Computed values

- Ba2BiFeS5 (Pnma): r2SCAN+D3 cell volume per atom 26.5 Å³/atom; vs experiment: volume 26.52 Å³/atom (293 K, diffraction)
- topaz-OH (Al<sub>2</sub>SiO<sub>4</sub>(OH)<sub>2</sub>) (Pnma): hybrid DFT (HSE06) cell volume per atom 8.1 Å³/atom
- K<sub>2</sub>CuGa<sub>3</sub>Se<sub>6</sub> (C2/c): r2SCAN+rVV10 cell volume per atom 25.8 Å³/atom; vs experiment: volume 26.18 Å³/atom (293 K, diffraction)
- body-centered cubic K: rev-vdW-DF2 bulk modulus B<sub>0</sub> 4 GPa; vs experiment: bulk modulus 3.2 GPa (experimental value quoted from Kittel's table)
- BaCuTeF (P4/nmm): vdW-DF2 formation enthalpy -2.08 eV per atom
- Bi12GeO20 (I23): HSE06+D3 computed E<sub>g</sub>^dir 3.98 eV
- bismuthinite (Bi2S3) (Pnma): optB86b-vdW cell volume per atom 24.9 Å³/atom; vs experiment: volume 25.36 Å³/atom (diffraction)
- FeBr<sub>2</sub> (P-3m1): OFR2 spin magnetic moment of Fe 3.46 μ_B; vs experiment: ordered moment 4.2 μB (for Fe, 4.2 K)
- alpha-MgH2 (P42/mnm): LAK computed electronic band gap 4.68 eV
- malayaite (CaSnSiO<sub>5</sub>): HSE06+D3 cell volume per atom 12.0 Å³/atom; vs experiment: volume 12.17 Å³/atom (diffraction)
- clinopyroxene CaFeSi<sub>2</sub>O<sub>6</sub>: r2SCAN+rVV10 spin magnetic moment of Fe 3.43 μ_B
- cubic InAs (F-43m): r2SCAN+rVV10 binding energy per atom relative to free atoms 3.21 eV per atom; vs experiment: cohesive energy 549 kJ/mol, or 2.85 eV per atom (zinc blende)
- D024 ZrPd<sub>3</sub>: revPBE+D3 formation enthalpy -0.86 eV per atom; vs experiment: formation enthalpy -0.875 eV per atom
- Ba3V4O13 (C2/c): PBE+D3 formation enthalpy -2.74 eV per atom
- Li<sub>2</sub>WO<sub>3</sub>(TeO<sub>3</sub>) (P2<sub>1</sub>/c), geometry optimized with r2SCAN: HSE06 with spin-orbit coupling computed electronic band gap 4.80 eV
- Sn<sub>2</sub>P<sub>2</sub>Se<sub>6</sub> (P2<sub>1</sub>/c), structure relaxed with r2SCAN+rVV10: DD-r2SCANH with spin-orbit coupling computed E<sub>g</sub>^dir 1.95 eV; vs experiment: band gap 1.73 eV (single crystal)